{"compound": "Pt4YMg", "space_group": "F-43m, cubic", "system": "in the MgYNi4 lattice", "method": "r2SCAN", "remark": "without LO-TO splitting", "highest zone-center phonon [cm⁻¹]": 408}
{"compound": "orthorhombic MoB", "system": "-0.5% equibiaxial strain in (010)", "lab value": "unstrained MoB (I41/amd): volume 10.23 Å³/atom (diffraction)", "method": "r2SCAN", "volume [Å³ per atom]": 10.2}
{"compound": "BiGaMg2O6", "space_group": "R3, rhombohedral", "system": "-4.5% (10-10) biaxial strain, out-of-plane dimension fixed", "method": "PBEsol", "static dielectric constant": 11.8}
{"compound": "FeB", "space_group": "Cmcm", "system": "-1.2% biaxial strain in the (001) plane", "method": "PBEsol", "lowest optical phonon at the zone centre (negative if imaginary) [cm⁻¹]": 242.2}
{"compound": "TiNiSb", "space_group": "P4/nmm", "method": "r2SCAN", "remark": "without LO-TO splitting", "highest zone-center phonon [cm⁻¹]": 247}
{"compound": "ordered Cs0.5Rb0.25K0.25F", "space_group": "P2/m, monoclinic", "method": "r²SCAN+D3(BJ)", "formation energy [eV per atom]": -2.91}
{"compound": "quaternary Heusler SnNiCoMn", "system": "-0.5% equibiaxial strain in (001)", "method": "r2SCAN", "lowest optical phonon at the zone centre (negative if imaginary) [cm⁻¹]": 192.9}
{"compound": "Pd4Li4Ge", "space_group": "I4/mmm, tetragonal", "method": "PET-OMat-S (machine-learned potential)", "elastic constant C11 [GPa]": 176.7, "elastic constant C12 [GPa]": 36.76, "elastic constant C13 [GPa]": 56.05, "elastic constant C33 [GPa]": 100.8, "elastic constant C44 [GPa]": 43.89}
{"compound": "Al3Cu2AuZrSc2", "space_group": "Amm2, orthorhombic", "method": "PBEsol", "lowest optical phonon at the zone centre (negative if imaginary) [cm⁻¹]": 109.2, "electron-phonon coupling constant λ": 0.411, "electrons' mean free path at 300 K [nm]": 3.492}
{"compound": "AlInGa2O6", "space_group": "Cm", "method": "HSE06+D3(BJ)", "formation energy [eV per atom]": -2.11}
{"compound": "CoGe2", "space_group": "Fm-3m, cubic", "method": "LDA", "remark": "doubtful", "density of states within about 0.4 eV of the Fermi level [states/eV per atom]": 0.466}
{"compound": "ordered Ga2.5Al0.5N2As", "space_group": "P3m1, trigonal", "method": "LDA", "density of states within about 0.4 eV of the Fermi level [states/eV per atom]": 0.122}
{"compound": "AgF2", "space_group": "P2_1/c, monoclinic", "system": "+0.5% equibiaxial strain in (001)", "lab value": "unstrained AgF2 (Pbca): volume 13.80 Å³/atom (diffraction)", "method": "HSE06", "volume [Å³ per atom]": 15.7}
{"compound": "ZnCuIrSr", "space_group": "R3m, rhombohedral", "system": "-1.5% uniaxial strain parallel to [1-100]", "method": "r2SCAN", "lowest optical phonon at the zone centre (negative if imaginary) [cm⁻¹]": 62.74}
{"compound": "ScSi", "space_group": "Pnma, orthorhombic", "method": "r2SCAN", "electron-phonon coupling constant λ": 0.222, "electrons' mean free path at 300 K [nm]": 9.549}
{"compound": "AlMgY2", "space_group": "P4/mmm, tetragonal", "method": "HSE12s", "lowest optical phonon at the zone centre (negative if imaginary) [cm⁻¹]": 113.7}